Simulation summary

KLaS$_2$ (potassium lanthanum sulfide) (#166), ε$_{biax}$ = +4.5% in the (0001) plane; HSE06@PBE; calculated energy band gap 3.71 eV; vs observed: KLaS2 (R-3m): band gap = 3.82 eV (doped, band edge in photoluminescence excitation)
wurtzite boron nitride, under 9 GPa; PW91; calculated energy band gap 5.20 eV; vs observed: BN (hexagonal, P63/mmc) at ambient pressure: band gap = 5.8 eV (298 K)
antifluorite Li2Se (Fm-3m), -0.8% uniaxial strain along [001]; HSE06@PBE; calculated energy band gap 3.73 eV
NaTaN$_2$ (#166), under biaxial strain of -2.4% in the (11-20) plane, other dimensions fixed; PBEsol; calculated energy band gap 1.12 eV
TiSe2 (I41/amd); PBE; calculated energy band gap 0.00 eV; vs observed: TiSe2 (1T, normal state (1x1x1), P-3m1): band gap = 0.08 eV (300 K, ARPES)
Ga2AlP3 (P3m1), on the lattice of Ga2AlAs3; HSE06@PBE; calculated energy band gap 1.93 eV
fluorite-type niobium dihydride (#225), uniaxial strain ε = -1.2% along [001]; PBEsol; calculated energy band gap 0.00 eV
half-Heusler ScAuSn, under 1 GPa; HSEsol; calculated energy band gap 0.33 eV
PdTi (#123), with the lattice vectors of PdCd; AM05; calculated energy band gap 0.00 eV
CsZnCl$_3$ (#221); GW (G0W0@PBE); calculated energy band gap 3.04 eV
rock-salt burnt lime (#225); HSE03; calculated energy band gap 5.04 eV; vs observed: band gap = 7.0 eV (NaCl type, approximate value)
GaBP$_2$ (#115), under biaxial strain of -1.5% in the (001) plane, other dimensions fixed; B3PW91; calculated energy band gap 1.33 eV
BaSe$_3$ (barium triselenide) (#113); HSE06; calculated energy band gap 1.79 eV; vs observed: band gap = 1.6 eV (powder, optical absorption edge)
KTaO$_3$ (potassium metatantalate) (#221), ε$_{biax}$ = -0.75% in the (001) plane; HSE06@PBE; calculated energy band gap 3.96 eV; vs observed: unstrained KTaO3 (Pm-3m): band gap = 3.4 eV
antifluorite disodium selenide, ε$_{biax}$ = +0.5% in the (111) plane; GW (G0W0@PBE); calculated energy band gap 3.52 eV
rock-salt strontium monotelluride (#225), under 0.5 GPa; GW (G0W0@PBE); calculated energy band gap 2.71 eV; vs observed: SrTe (Fm-3m) at ambient pressure: smallest direct gap = 3.6 eV (optical spectroscopy)
MgZnSe$_2$ (#156), ε$_{biax}$ = -1% in the (0001) plane; HSE06@PBE; calculated energy band gap 2.69 eV
TaHfC2 (P4/mmm); PBEsol; calculated energy band gap 0.00 eV
GaAlN$_2$ (#123), under biaxial strain of +2.4% in the (001) plane, other dimensions fixed; PBEsol+D3; calculated energy band gap 0.76 eV
In$_2$AlP$_2$As (#156); HSE06@PBE; calculated energy band gap 1.77 eV
ZnSiN$_2$ (zinc silicon nitride) (#156), under 3 GPa; HSE06@PBE; calculated energy band gap 2.33 eV
magnesite (magnesium carbonate); PBE+D3; calculated energy band gap 5.03 eV
MgBeSe$_2$ (#156); PBE; calculated energy band gap 2.54 eV
NaSbF$_6$ (sodium antimony hexafluoride) (#225), uniaxial ε_[111] = +3%, ε$_⊥$ = 0; LDA; calculated energy band gap 4.54 eV
zinc-blende ZnS (F-43m), at 12 GPa; B3LYP; calculated energy band gap 4.22 eV; vs observed: ZnS (sphalerite, F-43m) at ambient pressure: band gap = 3.54 eV (298 K)
zinc-blende aluminum monophosphide (#216), ε$_{biax}$ = -3% in the (001) plane; GW (G0W0@PBE); calculated energy band gap 2.04 eV; vs observed: unstrained AlP (F-43m): band gap = 2.52 eV (0 K, indirect)
α-quartz silicon(IV) oxide (#152), ε$_{biax}$ = +2.4% in the (0001) plane; GW (G0W0@PBEsol); calculated energy band gap 8.74 eV; vs observed: unstrained SiO2 (α-quartz, P3121): band gap = 8.9 eV
ilmenite cadmium metastannate (#148); PBEsol; calculated energy band gap 1.04 eV; vs observed: band gap = 3.07 eV (ilmenite)
zinc-blende beryllium monosulfide; GW (G0W0@PBE); calculated energy band gap 4.44 eV; vs observed: band gap = 5.5 eV
YGaN$_2$ (#115), ε$_{biax}$ = -0.75% in the (110) plane; HSE06@PBE; calculated energy band gap 1.56 eV
Ba2ZnWO6 (Fm-3m), at 4 GPa; HSE06@PBE; calculated energy band gap 4.90 eV
Mg$_7$Zn (#187); r2SCAN; calculated energy band gap 0.00 eV